Computed values

compound & space group & experiment & theory & volume [Å³ per atom] \\
\hline
Cs$_{2}$Ge$_{2}$O$_{3}$ & R$\bar{3}$m & - & r2SCAN meta-GGA & 24 \\
Os$_{2}$Ir$_{3}$PtBe$_{3}$ intermetallic & I4mm & - & r2SCAN meta-GGA & 12 \\
AsSbSiZn & I2$_{1}$2$_{1}$2$_{1}$ & - & r²SCAN+rVV10 & 24 \\
thallium fluoride TlF & Pmmn & TlF (Pma2): volume = 21.63 Å³/atom (diffraction) & r2SCAN meta-GGA & 21 \\
zirconium mercury nitride Zr$_{2}$HgN & P6$_{3}$/mmc & - & r2SCAN meta-GGA & 17 \\
CdF$_{12}$Ge$_{2}$K$_{2}$ & P$\bar{4}$ & - & r2SCAN meta-GGA & 16 \\
MgHfIr$_{2}$ intermetallic & Fm$\bar{3}$m & - & DFT (PBEsol) & 16 \\
Sr2FeO3 & Immm & - & r2SCAN meta-GGA & 15 \\